Compound  Symmetry  Case  Method  Result  observed
CaHf₂N₃  #194  wavelength: 633, thickness: 10  DFT-PBEsol  least plasma energy over polarisations 3.38 eV; reflectance at 633 nm 28 %; plasmonic quality −ε1/ε2 at 633 nm 0.00; lightness L* 47; redness a* 24; yellowness b* -14  -
BaSrCu₂  #187  -  DFT-r2SCAN  phonon-limited resistivity at 300 K 29 μΩ cm  -
RbNaSe  #129  -  r2SCAN+rVV10  calculated band gap 2.6 eV  -
ZrNb₃  #225  -  linear response in PBEsol  electron-phonon coupling λ 2.39  Nb0.75Zr0.25 (alloy, bcc, Im-3m): electron–phonon coupling constant = 0.93 (by McMillan's formula)
SnWO4  Cc  -  DFT-r2SCAN  calculated least direct gap 2.69 eV  SnWO4 (β, cubic, P213): band gap = 2.6 eV
Mg3Ir2H5  Cm  -  PBEsol with the coupling to phonons  Sommerfeld coefficient γ 5.18 mJ/(mol K²)  -
Li₂PdH₄  #139  -  DFT-r2SCAN  volume 9 Å³/atom  -
zinc hydrogen sulfate (Zn(HSO₄)₂)  #14  -  DFT-HSE06  calculated least direct gap 7.12 eV  -
ScNbTe₂  #187  -  r2SCAN+rVV10  net magnetic moment 0.0 μB/atom  -
ThBi₂  #129  -  r2SCAN+rVV10  volume 32 Å³/atom  volume = 31.27 Å³/atom (diffraction)
NaIrS₂  #164  -  r2SCAN+rVV10  static dielectric constant 10  -
PbCuScS₃  #63  -  r2SCAN, of the electrons alone, at long wavelengths  refractive index 3.180; birefringence 0.103  -